Simulation summary

According to HSE06, NbTaMo₂As₆ (Cm) (external pressure of 3 GPa) has a volume per atom of 17 A^3/atom. According to r2SCAN-L, Mn3Ni2IrSi6 (C2/m) has a volume per atom of 11 A^3/atom. According to r2SCAN, Ag₃Co₄ (R3̄m) (+0.75% [112̄0] uniaxial strain) has a volume per atom of 14 A^3/atom. According to vdW-DF3-opt2, Al₃Co₂Ti₃ (P6̄2m) has a volume per atom of 14 A^3/atom. At the PET-MAD-S 1.6 (machine-learned potential) level, Si4GeSn3 (P3m1) shows a volume per atom of 26 A^3/atom. According to PET-OMat-S (machine-learned potential), PdCr₂Te₆ (P3̄1m) (external pressure of 2 GPa) has a volume per atom of 25 A^3/atom. At the LDA level, Hf2FeAl (P4/mmm) shows a volume per atom of 16 A^3/atom. At the HSE06 level, AlGa₄InP₆ (Pmm2) shows a volume per atom of 21 A^3/atom. At the PET-OMat-S (machine-learned potential) level, In₂PdIr₂MnTi₂ (P4̄m2) shows a volume per atom of 16 A^3/atom. At the MACE-MPA-0 (machine-learned potential) level, NbHfPbBaO₆ (P4/nmm) shows a volume per atom of 14 A^3/atom. According to rVV10, C₂₀H₁₂F₂N₄O₄ (C2/c) (biaxially strained by +0.5% in the (100) plane) has a volume per atom of 10 A^3/atom. At the r2SCAN level, CsLuCl2Br2 (R3m) (at 2 GPa) shows a volume per atom of 31 A^3/atom. At the HSE06+D3 level, C₁₀H₁₄MgN₄O₈ (P1̄) (biaxially strained by -0.75% in the (001) plane) shows a volume per atom of 9 A^3/atom. In experiments on unstrained C10H14MgN4O8 (P-1), the volume is 9.69 Å³/atom (293 K, diffraction). At the r2SCAN-L level, hexagonal hafnium diboride (+2% [11̄00] uniaxial strain) shows a volume per atom of 10 A^3/atom. In the lab, unstrained HfB2 (P6/mmm) shows a volume of 9.90 Å³/atom (diffraction). At the MACE-MPA-0 (machine-learned potential) level, AlZr₃N (Cmcm) shows a volume per atom of 17 A^3/atom. At the r2SCAN level, AlPt₂Ca₂ (Immm) (+1.5% [001] uniaxial strain) shows a volume per atom of 21 A^3/atom. According to r2SCAN+D3(BJ), C₈H₁₆N₂O₈S₂ (P1̄) has a volume per atom of 9 A^3/atom. Measurements on C8H16N2O8S2 (P-1) find a volume of 9.32 Å³/atom (295 K, diffraction). At the PBEsol level, TaRhCo2 (P4/mmm) (-3% biaxial strain in the (100) plane) shows a volume per atom of 12 A^3/atom. According to r2SCAN, SrN6 (P21/m) has a volume per atom of 14 A^3/atom. According to r2SCAN, AlIn₃P₂Sb₂ (Amm2) has a volume per atom of 29 A^3/atom. According to r2SCAN, SnCr₂Ag₂S₆ (C2) has a volume per atom of 22 A^3/atom. According to HSE06, ScAgSe2 (P3m1) has a volume per atom of 24 A^3/atom. At the HSE06 level, TaAsSe (Immm) shows a volume per atom of 19 A^3/atom. At the r2SCAN level, Ge₅C₃ (P4̄3m) shows a volume per atom of 14 A^3/atom. At the MACE-MPA-0 (machine-learned potential) level, Y₂SeO₆ (I4̄2m) shows a volume per atom of 14 A^3/atom. According to PBEsol, AlSc₃N₄ (P2₁/m) has a volume per atom of 11 A^3/atom. According to SCAN, chromium antimonate (Cmmm) has a volume per atom of 11 A^3/atom. At the r2SCAN level, NbYN₂ (P3m1) (P3m1 site ordering, fraction of unlike pairs = 12%) shows a volume per atom of 12 A^3/atom. At the SevenNet-0 (machine-learned potential) level, BaIn2O4 (P21/m) (+1.6% biaxial strain in the (100) plane) shows a volume per atom of 17 A^3/atom. Experiment gives unstrained BaIn2O4 (P21/c) a volume of 14.68 Å³/atom (diffraction). According to HSE06+D3, W₂SSe₂Te (P3m1) has a volume per atom of 21 A^3/atom. According to PBEsol, C₃Si₃N₈ (P6̄) has a volume per atom of 8 A^3/atom. According to r2SCAN, γ-Nb₄N₃ has a volume per atom of 12 A^3/atom.